Computed values

Calculations on AgSc$_{2}$AsSe$_{2}$ (I$\bar{4}$m2) (under uniaxial strain of +3% in the [100] direction) with MACE-MPA-0 (machine-learned potential) yield a volume of 28.8 Å³ per atom.

Calculations on Ga$_{2}$AlN$_{2}$P (Imm2) with DFT (LDA) (remark: doubtful: it includes the strain energy of another functional's geometry) yield a formation energy per atom of -0.64 eV per atom.

With DFT (r2SCAN), we obtain for VTaC (P2$_{1}$/m) (in the unit cell of TiTaC) an intrinsic resistivity at 300 K of 34.9 μΩ cm.

Calculations on InGa$_{5}$As$_{6}$ (P3m1) with TASK yield a hole effective mass m$_{h}$* harmonically averaged over directions of 0.192 m₀.

Calculations on ordered Ga$_{0.875}$Al$_{0.125}$As$_{0.875}$P$_{0.125}$ (R3m) with hybrid DFT (HSE06) yield a computed band gap E$_{g}$ of 1.59 eV.

Calculations on D019 Fe$_{3}$Sn (P6$_{3}$/mmc) with HSE12 yield a net magnetization of 2.24 μB/atom. In the lab, it shows a saturation moment per atom of 1.7 μB (single crystal, 2 K, SQUID magnetometry).

With hybrid DFT (HSE06), we obtain for RbBaHgSb (F$\bar{4}$3m) a computed smallest valence-to-conduction band gap at the same k-point of 1.609 eV.

Calculations on TiNbC$_{2}$ (R3m) (in the unit cell of TiCrC$_{2}$) with DFT (r2SCAN) yield a lowest ω$_{opt}$(Γ) (< 0 if imaginary) of 258.8 cm-1.